DFT results

1. K2SiS4 (P-1): DFT-r2SCAN bulk modulus 15 GPa
2. U₄PdGa₁₂ (Im3̄m): DFT-r2SCAN bulk modulus 95 GPa
3. Ca₃MgPd₃ (Cmcm): DFT-PBEsol bulk modulus 58 GPa
4. Ca₆Ta₇N₁₄ (P6₃/m): DFT-r2SCAN bulk modulus 204 GPa
5. Li₂In₂TeS₃ (C2): r2SCAN+rVV10 bulk modulus 38 GPa
6. Ac₄IrCSeI (Pm): DFT-r2SCAN bulk modulus 41 GPa
7. BaSeO₃ (R3m): DFT-r2SCAN bulk modulus 37 GPa
8. TiTa₃ (Fm3̄m): DFT-r2SCAN bulk modulus 169 GPa
9. ScBeSi (P6₃/mmc): DFT-r2SCAN bulk modulus 105 GPa
10. Cr₂TiV₂O₁₀ (Pm): r2SCAN+U bulk modulus 124 GPa
11. HfNbONS2 (R3m): r2SCAN+rVV10 bulk modulus 62 GPa
12. Ga₂V₃O₈ (C2/c): r2SCAN+U bulk modulus 169 GPa
13. Cs₂NaAs₃O₉ (R3): DFT-r2SCAN bulk modulus 22 GPa
14. VWN₂ (Pbcm): DFT-r2SCAN bulk modulus 291 GPa
15. CaN₂ (I4/mmm): DFT-r2SCAN bulk modulus 87 GPa [experiment: bulk modulus 89 GPa (298 K, synchrotron powder XRD in a diamond-anvil cell)]
16. Rb₁₂Th₆P₂Se₁₇ (P1): r2SCAN+rVV10 bulk modulus 31 GPa
17. ZnPt₃O₇ (Pnma): DFT-r2SCAN bulk modulus 88 GPa
18. Li₂InGa₂Si₂As (P3m1): r2SCAN+rVV10 bulk modulus 63 GPa
19. KIrO₂ (P6₃/mmc): DFT-r2SCAN bulk modulus 134 GPa
20. Cu₃Ti₂Nb₂O₁₂ (Pn3̄): r2SCAN+U bulk modulus 229 GPa
21. LiScTi₂O₆ (R3): DFT-r2SCAN bulk modulus 152 GPa
22. NiH₁₀As₄O₁₆ (P1̄): r2SCAN+U+rVV10 bulk modulus 35 GPa
23. Ba₅B₄O₁₀F₂ (C2/c): DFT-r2SCAN bulk modulus 69 GPa
24. TaW₂ (P3̄c1): DFT-r2SCAN bulk modulus 270 GPa